According to r2SCAN+rVV10, NaPaN2 (R-3m, no. 166) has a volumetric mass density of 7.63 g/cm³, an E_hull (compound itself excluded from the hull) of -117 meV/atom and a cohesive energy of the solid of 5.86 eV per atom.
At the a learned potential, on a structure that the potential relaxed and DFT didn't level, CuAlSi (F-43m, no. 216) shows a mean atomic volume of the structure optimised with a machine-learned potential and not with DFT of 14.88 Å³/atom, a ΔE_f with both energy and relaxation from an ML potential instead of DFT of -0.030 eV per atom and a ML-potential decomposition energy (negative if stable, structure relaxed by the potential and not by DFT) of 104 meV/atom.
According to r2SCAN, honeycomb sodium iridate (remark: the magnetic order is undecided) has a magnetic moment of 0.00 μB/atom.
At the a learned potential, which relaxed it where DFT didn't level, LaLu5Pd4 (P4/mmm, no. 123) shows a MLIP-optimized volume of 22.30 Å³/atom, a formation energy after relaxation with a machine-learned potential only of -0.762 eV per atom and an energy above the hull after geometry optimization with a machine-learning force field alone of 23 meV/atom.
According to HSE06+D3, AsTeI (R3m) (remark: without LO-TO splitting) has an ω_max(Γ) of 236 cm^-1.
At the r2SCAN level, magnesium indium sulfide (P-3m1, no. 164) shows a computed VBM–CBM gap of 1.48 eV.
At the r2SCAN level, caesium bifluoride (Pmn2_1, no. 31) shows a formation energy from the elements of -2.39 eV per atom. When CsHF2 (I4/mcm) is measured, the formation enthalpy is -923.8 kJ/mol (single crystal, 298 K).
At the HSE06 level, alpha-BaCu2Se2 shows a computed VBM–CBM gap of 1.66 eV. Experiment gives it a band gap of 1.8 eV (powder, 295 K, diffuse reflectance).
At the r2SCAN level, sodium calcium orthosilicate (I-4, no. 82) shows a mean atomic volume of 14.2 Å³/atom. In the lab, Na2CaSiO4 (P213) shows a volume of 13.08 Å³/atom (diffraction).
At the r2SCAN+rVV10 level, K2Cd(SeO4)2·2H2O (P-1) shows a magnetic moment of 0.00 μB/atom.
According to r2SCAN, Sc2In6SnC (R-3m, no. 166) has a formation energy from the elements of -0.24 eV per atom.
At the Boltzmann equation in PET-MAD, on a structure that the potential relaxed and DFT didn't level, hexagonal bismuth(III) phosphate (temperature: 300) shows a relative weight of the Wigner coherence term in κ_lat at 300 K (BTE with an ML interatomic potential) of 33 %, a fractional four-phonon scattering rate Γ_4/Γ_tot of heat-carrying phonons at 300 K from the Boltzmann transport equation (BTE) using an ML interatomic potential of 20 % and a phonon mean free path at which the normalized cumulative κ_L reaches 0.5 (BTE with an MLFF, T = 300 K) of 4.9 nm.
According to r2SCAN+rVV10, GeOSe (Cmc2_1, no. 36) has a formation energy from the elements of -1.02 eV per atom.
According to PBEsol, tantalum diantimonide (C2/m, no. 12) has a PBEsol (∂P/∂T)_V at 300 K of 2.54 MPa/K and an absolute value of the mean linear thermal expansion coefficient at 300 K (PBEsol) of 7.7 ppm/°C.
According to HSE06, LaCuOSe (P4/nmm) has a computed smallest direct gap of 2.72 eV. In experiments on it, the band gap is 2.8 eV (powder, diffuse reflectance absorption edge).
According to r2SCAN+rVV10, RbLaS2 (R-3m) has a magnetic moment of 0.00 μB/atom.
At the r2SCAN level, CaCuAs (P63/mmc) shows a magnetic moment of 0.00 μB/atom.
According to r2SCAN, CeOsPN (P4/nmm, no. 129) has a formation energy from the elements of -1.17 eV per atom.
According to r2SCAN, Rb7PaTa6O21 (R3, no. 146) has a volumetric mass density of 7.77 g/cm³, an E_hull (compound itself excluded from the hull) of 25 meV/atom and a cohesive energy of the solid of 6.30 eV per atom.
According to r2SCAN, hafnium trisulfide (P2_1/m, no. 11) has a mean atomic volume of 21.2 Å³/atom.
At the HSE06, of the electrons alone, at long wavelengths level, Sc(CO3)F (Pmma, no. 51) shows an optical birefringence of 0.282 and an index of refraction of 1.614.
At the r2SCAN level, Zr6AuBi (Pm-3, no. 200) shows a formation energy from the elements of -0.33 eV per atom.
According to PBEsol, harmonic, OsBeGe (I4mm) (element: Ge) has a 1D u_rms (Ge, 298 K, PBEsol) of 0.057 angstrom.
According to HSE06, MgSnN2 (P-4m2) has a mean atomic volume of 13.8 Å³/atom.
According to HSE06, NaAuSe (Cmcm, no. 63) has a computed smallest direct gap of 2.79 eV.
At the r2SCAN level, Lu3Nb2C5 (R-3m, no. 166) shows a mean atomic volume of 12.9 Å³/atom.
According to r2SCAN+rVV10, CsInSBr2 (Pmc2_1, no. 26) has a pressure dependence of the mean index of refraction d⟨n⟩/dP of 56.04 10⁻³ per GPa, a largest stress-optical coefficient of 20.1 per TPa, a maximum acousto-optical figure of merit n⁶p²/(ρv³) for longitudinal sound waves of 104.2 10⁻¹⁵ s³/kg and a maximum Brillouin figure of merit n⁷p²/(ρv) of 640.2 10⁻⁹ m² s/kg.
At the r2SCAN level, SrPtIr2O6 (Cmmm) shows a formation energy from the elements of -1.30 eV per atom.
According to an independent-particle absorption spectrum (r2SCAN, shifted to HSE06's gap), Hg2Mo2O7 (P-1) has a Δn(589 nm) of 0.527, a RI at 589 nm of 2.53 and a computed blueshift of the optical absorption onset from the electronic band gap of 0.23 eV.
According to r2SCAN, NaCu3TiSe4 (P-43m) (temperature: 600, doping: 21) has an electron conductivity effective mass at n = 10²¹ cm⁻³ and 600 K of 2.30 m_0, a Fermi surface complexity factor at an electron concentration of 10²¹ cm⁻³ and 600 K of 1.4, a best-axis power factor S²σ at optimal electron doping at 600 K for a relaxation time of 10 fs of 27.0 μW/(cm K²), a conductivity mass for p-type doping of 10²¹ cm⁻³ at 600 K of 1.21 m_0, a N_v*K* at 600 K for a hole density of 10²¹ cm⁻³ of 2.6 and a p-type PF_max (best axis, 600 K, τ = 10 fs) of 35.7 μW/(cm K²).
At the a calculation of effective masses (r2SCAN on HSE06's structure, without spin-orbit coupling) level, Ca3GeN3 (R-3) shows a lowest hole effective mass in any crystal direction of 0.69 m_0, a largest principal effective mass of holes of 3.32 m_0, an energy separation to the next band at the valence band maximum of 1.13 eV, a closest approach in energy of the next band to the lowest conduction band in the vicinity of the CBM of 2.09 eV and a smallest energy separation to the next band among states near the valence band maximum of 0.94 eV.
According to r2SCAN+rVV10, NaMn2AuAs2 (I4mm, no. 107) has a maximum local moment m_max of 3.84 μB, a magnetization of 0.00 T and a min(E_non-FM) − E_FM of -469 meV per magnetic atom.